Computed values

A sheet of TiSnS2Se2 [C2/m] (1 layer) was studied in optB88-vdW, where its calculated E_g equals 0.00 eV. Within r2SCAN, a (001) slab of MoSi [P2₁3] (4.9 Å film) is found to have a calculated E_g of 0.00 eV. Within LDA, a (0001) slab of β-Ge₃N₄ (4.6 Å film) is found to have a calculated E_g of 0.58 eV. Within HSE06@PBE, the (10-10) surface of wurtzite CdTe [P63mc] (16.2 Å film) is found to have a calculated E_g of 1.70 eV. Measurements on CdTe (P63mc) find a band gap of 1.47 eV (film, UV-Vis absorption). Within LDA (VWN), CdCl₂ [R3̄m] is found to have a calculated E_g of 3.10 eV. In experiments on CdCl2 (R-3m), the band gap is 6.4 eV (single crystal, near-normal-incidence reflectance). A (100) slab of IrCoGeSi (about 14 Å thick (on the ordered crystal's own axes), with Ta for the outermost Ge) was studied in PBEsol, where its calculated E_g equals 0.00 eV. Within PBEsol, CuCoMnNi [P4mm] is found to have a calculated E_g of 0.00 eV. Within SCAN, a (0001) slab of NbSi₂ (about 13 Å thick) is found to have a calculated E_g of 0.00 eV.